{"compound": "Fe₂TiZr", "space_group": "P4/mmm, tetragonal", "method": "PBEsol+DMFT", "largest lasting moment of a d shell in the paramagnet [μB]": 0.190, "largest instantaneous moment of a d shell [μB]": 1.692, "mass enhancement of the quasiparticles": 1.385}
{"compound": "ZnSr₂Mg", "space_group": "Fm3̄m, cubic", "system": "fixed MgLa₂Zn cell", "method": "r²SCAN", "density of states within about 0.2 eV of the Fermi level [states/eV per atom]": 0.644, "mean Fermi velocity [10⁵ m/s]": 4.973, "Drude plasma energy (mean over directions) [eV]": 4.116, "resistivity times mean free path, ρλ (mean over directions) [10⁻¹⁶ Ω m²]": 16.87}
{"compound": "SrYIr4", "space_group": "F-43m", "method": "rVV10", "volume [Å³/atom]": 19.3}
{"compound": "NiNbTa", "space_group": "Ima2, orthorhombic", "method": "MS-PBEl", "density of states within about 0.4 eV of the Fermi level [states/eV per atom]": 0.953, "energy of mixing from Ta2Ni and Nb2Ni in the I4/mcm structure [meV/atom]": 0.060}
{"compound": "InAlPSb", "space_group": "Pmm2", "method": "GGA-PBEsol", "lowest optical phonon at the zone centre (negative if imaginary) [cm⁻¹]": 30.59}
{"compound": "La₅P₄As", "space_group": "Immm, orthorhombic", "method": "GGA-PBEsol", "bulk modulus [GPa]": 76}
{"compound": "BeMgSe₂", "space_group": "Pmc2₁, orthorhombic", "method": "PET-OMat-S+D3(BJ) (machine-learned potential)", "volume [Å³/atom]": 21.0}
{"compound": "AlAgS₂", "space_group": "R3̄m, rhombohedral", "method": "PET-MAD-S 1.6 (machine-learned potential)", "volume [Å³/atom]": 19.7, "experimental value": "AlAgS2 (P3m1): volume 18.14 Å³/atom (diffraction)"}
{"compound": "InAg₄La", "space_group": "F4̄3m, cubic", "method": "LDA", "remark": "doubtful: it includes the strain energy of another functional's geometry", "formation energy [eV/atom]": -0.26}
{"compound": "ScAgS2", "space_group": "P3m1", "method": "PET-MAD-S 1.6 (machine-learned potential)", "formation energy [eV/atom]": -1.46}
{"compound": "In₃Al₃Fe₄Mn₂", "space_group": "I4/mmm, tetragonal", "method": "WC", "magnetic moment [μB/atom]": 0.97}
{"compound": "InAl₃Mg₂O₈", "space_group": "Cm, monoclinic", "system": "fixed Mg₂Al₃GaO₈ cell", "method": "HSE", "calculated band gap [eV]": 5.69}
{"compound": "Ni₅Mo", "space_group": "P6̄2m, hexagonal", "method": "vdW-DF-cx", "volume [Å³/atom]": 11.2}
{"compound": "Rb", "space_group": "Im-3m", "method": "MS2", "density of states within about 0.2 eV of the Fermi level [states/eV per atom]": 0.883, "mean Fermi velocity [10⁵ m/s]": 7.665}
{"compound": "InPtZrLi", "space_group": "F4̄3m, cubic", "method": "GGA-PBEsol", "calculated smallest direct gap [eV]": 1.629}
{"compound": "NbVPd8", "space_group": "Cmmm", "method": "GGA-PBEsol", "calculated band gap [eV]": 0.00}
{"compound": "TaNbMo4", "space_group": "P-3m1", "method": "GGA-PBEsol", "remark": "without LO-TO splitting", "highest zone-center phonon [cm-1]": 258}
{"compound": "GaIr₂Mg", "space_group": "P4/mmm, tetragonal", "system": "+1.5% equibiaxial strain in (100)", "method": "PET-OMAD-S (machine-learned potential)", "lowest optical phonon at the zone centre (negative if imaginary) [cm⁻¹]": 80.76}
{"compound": "hexagonal perovskite Ta₄Ba₅O₁₅", "system": "+1% equibiaxial strain in (0001)", "method": "GGA-PBEsol", "energy relative to the unstrained cell [meV/atom]": 2.371, "mean in-plane stress, positive in tension [GPa]": 2.662}
{"compound": "Zr₄SeS", "space_group": "P6̄m2, hexagonal", "method": "PET-MAD-S 1.6 (machine-learned potential)", "formation energy [eV/atom]": -1.13}
{"compound": "Al₂CuPd", "space_group": "P4/mmm, tetragonal", "method": "GGA-PBEsol", "resistivity at 300 K [μΩ cm]": 7.4}
{"compound": "SrBa₂O₃", "space_group": "Immm, orthorhombic", "method": "r²SCAN", "remark": "doubtful", "hole mass (harmonic mean over directions) [m_e]": 0.974}
{"compound": "InLiCs₂Cl₆", "space_group": "P3̄m1, trigonal", "system": "[11̄00] axis strained uniaxially by -0.75%", "method": "r²SCAN+D3(BJ)-ATM", "energy relative to the unstrained cell [meV/atom]": 0.145, "uniaxial stress, positive in tension [GPa]": -0.220}
{"compound": "TiCo₂Nb", "space_group": "Fm3̄m, cubic", "method": "HSE03", "magnetic moment [μB/atom]": 0.78}
{"compound": "GaAl₃SiO₈", "space_group": "Cm, monoclinic", "method": "r²SCAN+D3(BJ)-ATM", "mean electronic relative permittivity": 3.037, "long-wavelength refractive index (mean over directions)": 1.743}
{"compound": "AuSr₂O₂Br", "space_group": "R3̄m, rhombohedral", "method": "GGA-PBEsol", "formation energy [eV/atom]": -2.09}
{"compound": "Na6AsPS8", "space_group": "Pm", "method": "GGA-PBEsol", "calculated band gap [eV]": 2.14}
{"compound": "Zn₂Ge", "space_group": "Fm3̄m, cubic", "method": "HISS", "Poisson's ratio (Hill average)": 0.310, "longitudinal speed of sound in a polycrystal [km/s]": 4.292, "transverse speed of sound in a polycrystal [km/s]": 2.251, "elastic Debye temperature [K]": 286.8}
{"compound": "Cr₂SrC₂", "space_group": "I4/mmm, tetragonal", "system": "ε_biax = +1% in the (001) plane, all other strains zero", "method": "HSE", "remark": "without LO-TO splitting", "highest zone-center phonon [cm-1]": 572}
{"compound": "WCaSrBaO₆", "space_group": "Cm, monoclinic", "method": "r²SCAN", "highest zone-centre vibration of the computed cell [cm⁻¹]": 824.6}
{"compound": "Ta3W2Co", "space_group": "P4/mmm", "method": "EAM (force field)", "shear modulus (Hill average) [GPa]": 82.29, "Young's modulus (Hill average) [GPa]": 216.9, "elastic constant C11 [GPa]": 281.2, "elastic constant C12 [GPa]": 162.6, "elastic constant C13 [GPa]": 158.1, "elastic constant C33 [GPa]": 269.0}
{"compound": "ZrPb2S5Se", "space_group": "P3m1", "method": "vdW-DF3-opt2", "volume [Å³/atom]": 24.0}